With DFT-LDA, we obtain for CsCl-type GdCu (pressure: 4 GPa) (remark: doubtful) a density of states within about 0.2 eV of the Fermi level of 0.853 states/eV per atom and a mean Fermi velocity of 4.390 10⁵ m/s.
With DFT (PBEsol), we obtain for RbCs4I3Br2 in P4/mmm a hole mass (harmonic mean over directions) of 1.108 m_e.
In the lab, GaAlO3 (alloy, R-3c) shows a band gap of 6.45 eV (film, XPS energy-loss onset). With HSE06@PBE, we obtain for GaAlO3 in R3c (uniaxially strained by -2% along [0001]) a computed band gap of 5.38 eV.
With DFT-LDA, we obtain for InAlN2 in P3m1 (uniaxially strained by +0.75% along [0001]) (remark: doubtful) a mean electronic relative permittivity of 6.355.